formula	space group	case	functional	result	expt.
Cd4TeS3	I-42m	-	derived from HSE06, and from the study of doping limits (r2SCAN+rVV10, against HSE06's band edges)	energy span from the hole-doping limit to the electron-doping limit 2.51 eV	-
cubic SrVO$_{3}$	Pm-3m	-	DFT-PBEsol	modulus of rigidity 120 GPa; elastic modulus (E) 300 GPa	shear modulus 90 GPa, Young's modulus 224 GPa
Cu2B2SeS3	C2	-	DFT-HSE06	theoretical E$_{g}$^dir 2.56 eV; theoretical band-gap energy (incl. SOC) 2.56 eV	-
chalcopyrite CuGaTe$_{2}$	-	compare: mixture	DFT (LDA)	volume in the local-density approximation 25.91 Å³/atom; LDA formation energy -0.227 eV per atom	formation enthalpy -168.2 kJ/mol